First-principles data

formula & space group & system & method & remark & result & expt. \\
\hline
cesium actinium lanthanum selenide Cs2AcLaSe4 & P2/m & - & r²SCAN & doubtful & effective mass of electrons 0.56 m₀ & - \\
Mg2Zn4S3Te3 & P3m1 & - & HSE06 & - & calculated E_gap 1.39 eV & - \\
intermetallic Mn2CoZn & P4mm & at 10 GPa & r²SCAN & - & unit-cell edge length a 2.845 Å; unit-cell parameter c 5.819 Å; density 8.255 g/cc; average nearest-neighbor distance ⟨dNN⟩ 2.440 Å; smallest first-neighbour distance of cobalt 2.376 Å; d_max from Co to its first coordination shell 2.999 Å & - \\
beta-Ga2O3 & - & +1.5% biaxial strain in the (010) plane & PBEsol & without LO-TO splitting & highest optical phonon frequency at Γ 708 1/cm & unstrained Ga2O3 (monoclinic beta, C2/m): highest zone-centre phonon 766.7 cm⁻¹ (single crystal, 300 K, Raman scattering) \\
B1 AlN & - & -1% biaxial strain in the (111) plane & PBEsol on HSE06 bands with spin–orbit coupling & - & direction-averaged μe at 300 K 669.0 cm²/Vs; average electron mobility in the strained plane at 300 K 562.5 cm²/Vs; μe,⊥(300 K) along the strain-plane normal 882.0 cm²/Vs; one-third of the trace of the hole mobility tensor at 300 K 103.8 cm²/Vs; hole mobility at 300 K averaged over directions in the strained plane 135.9 cm²/Vs; μh (300 K, perpendicular to the strained plane) 39.55 cm²/Vs & unstrained AlN (P63mc): electron mobility 426 cm²/(V s), hole mobility 14 cm²/(V s) (298 K) \\
intermetallic Mg3Ti3In2 & Amm2 & - & LDA & - & near-Fermi-level density of states (DOS, window half-width ≈ 0.2 eV) 0.754 states/eV per atom & - \\
intermetallic WCo3AlCu & I4/mmm & - & r²SCAN & - & net spin moment 0.22 μB per atom & - \\
Ti3Au2Ga & P4/mmm & on the lattice of Ti3Pt2Ga & r²SCAN & doubtful & ħω_p,c 3.285 eV & - \\
copper zinc lead sulfide Cu2ZnPbS4 & I-42m & - & LDA & doubtful: it includes the strain energy of another functional's geometry & formation enthalpy -0.45 eV atom⁻¹ & - \\
rhenium nickel boride ReNiB2 & Amm2 & - & HSE06 & - & average volume per atom 9.0 A^3/atom & - \\
Ti3C2N & Immm & - & HSE03 & - & near-Fermi-level density of states (DOS, window half-width ≈ 0.4 eV) 0.209 states/eV per atom & - \\
Al2NP & R3m & at 2.5 GPa & r²SCAN & - & volume change -1.952 % & - \\
lanthanum iridium antimonide LaIrSb & P6_3/mmc & - & r²SCAN & - & c-axis resistivity scaling figure of merit (ρ0λ) 12.17 10⁻¹⁶ Ω m² & - \\
BaSi2 & P63/mmc & on the lattice of SrSi2 & PBEsol & - & phonon-limited basal-plane resistivity at 300 K 22.68 μΩ·cm; phonon-limited resistivity along the c axis at 300 K 44.20 μΩ·cm; total EPC strength λ 0.483; electron mean free path λ (300 K) 6.562 nm & - \\
Ca6S5Se & C2/m & -2% uniaxial strain along [100] & r²SCAN & - & softest optical mode frequency at q = 0 (negative if unstable) 129.2 1/cm; one-third of the trace of the high-frequency dielectric tensor 4.697; directionally averaged long-wavelength refractive index 2.167 & - \\
MgZn2S2Te & P3m1 & - & PET-OMat-S (machine-learned potential) & - & softest optical mode frequency at q = 0 (negative if unstable) 42.63 1/cm; directionally averaged lattice thermal conductivity κL at 300 K 6.756 W m⁻¹ K⁻¹; lattice thermal conductivity perpendicular to the c axis at 300 K 7.577 W m⁻¹ K⁻¹; c-axis κ_lat at 300 K 5.114 W m⁻¹ K⁻¹; orientation-averaged phonon thermal conductivity at 300 K for isotopically pure material 6.949 W m⁻¹ K⁻¹ & - \\